Calculated properties

Formula	Symmetry	Case	Theory	Remark	Result	observed
Pb₂HgSeS₂	C2/c, #15	-	MACE-MPA-0 (machine-learned potential)	-	frequency of the lowest Γ-point optical mode (negative values denote imaginary frequencies) -42.01 cm^-1	-
Mg₃HgSe₄	P4̄3m, #215	-	LMBJ	-	CBM effective mass 0.23 mₑ	-
Mg₂CdHgZnTe₅	Cm, #8	-	HSE06	-	calculated lowest direct bandgap 1.910 eV	-
BaSrO₄	Cmmm, #65	-	MACE-MPA-0 (machine-learned potential)	-	cell volume per atom 16.2 Å^3/atom	-
PtIr₂Cu	P4/mmm, #123	-	r2SCAN	-	phonon contribution to the basal-plane electrical resistivity at room temperature 8.177 μΩ-cm; phonon-induced electrical resistivity in the c direction at room temperature 10.30 μΩ-cm; e-ph coupling constant 0.356; mean free path of electrons at room temperature 7.374 nm	-
MgY₂ScO	P4/mmm, #123	-	r2SCAN	without LO-TO splitting	maximum zone-center phonon frequency (no LO-TO splitting) 379 cm^-1	-
KAuS	Pnma, #62	-	r2SCAN	-	cell volume per atom 31.0 Å^3/atom	KAuS (Cmcm): volume 26.89 Å³/atom (diffraction)
Zn₂Hg₂SSeTe₂	Cmm2, #35	-	revTPSS	doubtful: it includes the strain energy of another functional's geometry	enthalpy of formation -0.27 eV per atom	-
GeCSi₆	Pm, #6	-	rVV10	doubtful: it includes the strain energy of another functional's geometry	GeSi₃–CSi₃ mixing energy (P2/m endmembers as reference) 14.70 meV atom⁻¹	-
hexagonal ZnTe	P6₃mc, #186	under uniaxial strain of +4.5% in the [0001] direction, other dimensions fixed	r2SCAN	-	calculated band-gap energy 1.46 eV	ZnTe (P63mc): band gap 2.3 eV (nanostructure, micro-photoluminescence of single nanowires at room temperature)
PdTe₂	P3̄m1, #164	-	r2SCAN	-	electronic density of states near the Fermi level (within about 0.4 eV) 0.453 states/eV per atom	-
CrB-type CaSi	Cmcm, #63	-	PBEsol	-	cell volume per atom 23.0 Å^3/atom	volume 24.22 Å³/atom (diffraction)
Na₂CuAsS₄	I4̄2m, #121	-	PBEsol	-	cell volume per atom 22.4 Å^3/atom	-
Cs₃F₂I	P3̄m1, #164	-	rSCAN	-	calculated band-gap energy 3.76 eV	-
Rb₂SeCl₄I₂	I4/m, #87	-	MACE-MPA-0 (machine-learned potential)	-	enthalpy of formation -1.11 eV per atom	-
EuMg2Au	Cmcm	-	r2SCAN	-	electronic density of states near the Fermi level (within about 0.4 eV) 1.583 states/eV per atom; DOS spin polarization near E_F 69.18 %; maximum atom-resolved spin moment 6.909 μB	-